Simulation summary

crystal  symmetry  system  method  remark  result  observed
cubic BaSnO3  Pm-3m  at 5 GPa  PW91  doubtful  orientationally averaged effective hole mass (harmonic average) 0.968 m_0  -
Al₂PAs  P3m1, #156  +1.2% biaxial strain in the (11-20) plane  DFT-r2SCAN  -  orientationally averaged effective hole mass (harmonic average) 0.351 m_0; total energy per atom referenced to zero strain 3.333 meV/atom; mean in-plane stress σ_∥ (positive = tensile) 2.035 GPa  -
hexagonal lithium phosphide  -  -  PBE+D3  -  orientationally averaged effective hole mass (harmonic average) 0.677 m_0  -
aluminum antimonide  -  -  DFT-PBEsol  -  orientationally averaged effective hole mass (harmonic average) 0.173 m_0; Hill shear modulus 28.78 GPa; polycrystalline Young's modulus (Hill) 73.30 GPa; C11 80.53 GPa; C12 40.60 GPa; C44 36.78 GPa  hole mass 0.4 m_e, shear modulus 31.9 GPa, Young's modulus 79.4 GPa (zincblende, isotropic polycrystal average), C11 89.39 GPa (sphalerite, 300 K, ultrasonic wave propagation), C12 43.41 GPa (zinc blende, 300 K), C44 41.6 GPa (cubic ZnS structure)